Calculated properties

vdW-DF-C09 predicts that monoclinic N4S5 [#4] has an average electron effective mass of 1.44 m0.
HSE06 predicts that MgLu2Al7 [P-4m2] (remark: doubtful) has a density of states within about 0.2 eV of the Fermi energy of 0.308 states/eV per atom.
r2SCAN gives cubic Ir3W [#221] a ρ_calc of 21.79 g/cm^3, a mean distance to the closest neighbouring atom of 2.736 Å, an a of 3.870 Å and a mean W-site bond distance (CN = 12) of 2.736 Å.
PET-OMat-S (machine-learned potential) predicts that monoclinic Ga2InN2Sb [#8] has a cell volume per atom of 17.8 Å³ per atom.
PBEsol predicts that triclinic Co2MnS4 [#2] (remark: not the ground state) has a total magnetic moment per atom of 0.01 μB/atom.
r2SCAN gives ε-Ag3Sn [#59] (+0.75% axial strain in the [010] direction) a lowest optical phonon frequency at Γ (imaginary shown as negative) of 61.60 1/cm.
PBEsol predicts that cubic CdCo3N [#221] has a calculated bandgap of 0.00 eV.
PET-OMat-S (machine-learned potential) gives triclinic AgCuSe2SiTe2Zn [#1] a ΔEf of -0.26 eV per atom.
DD-r2SCANH+SOC predicts that tetragonal CdS [#136] (-2.4% axial strain in the [110] direction) has a calculated minimum vertical band gap of 2.806 eV. Experimentally, unstrained CdS (P63mc) has a band gap of 2.42 eV (bulk).
r2SCAN gives NaTlBa2Br6 [R3] a ΔEf of -2.13 eV per atom.
EAM (force field) gives monoclinic AuPdPt10 [#12] a B0 of 272 GPa.
PBEsol gives orthorhombic AlHfIn3V2 [#42] a polycrystalline longitudinal sound velocity of 4.796 km/s, a speed of sound (shear waves, polycrystal) of 2.590 km/s and a Debye temperature from elastic constants of 328.9 K.
HSE06 predicts that orthorhombic AlO4V [#63] has a calculated bandgap of 4.70 eV.
PBEsol gives tetragonal ordered RbBa0.5Sr0.5Sb [#115] a mh* (harmonic average over directions) of 1.023 m0, an isotropic shear modulus μ (Hill approximation) of 8.58 GPa, a Young's modulus (Voigt–Reuss–Hill average) of 22.58 GPa, a second-order elastic constant C11 of 31.34 GPa and a second-order elastic constant C12 of 17.38 GPa.
HSE06 gives orthorhombic O3PbTi [#74] a cell volume per atom of 13.1 Å³ per atom. As measured, O3PbTi (P4mm) has a volume of 12.62 Å³/atom (298 K, diffraction).
HSE06 gives GeTe [Pnma] (remark: doubtful: it includes the strain energy of another functional's geometry) a ΔE (vs. R3m phase) of 21.51 meV per atom.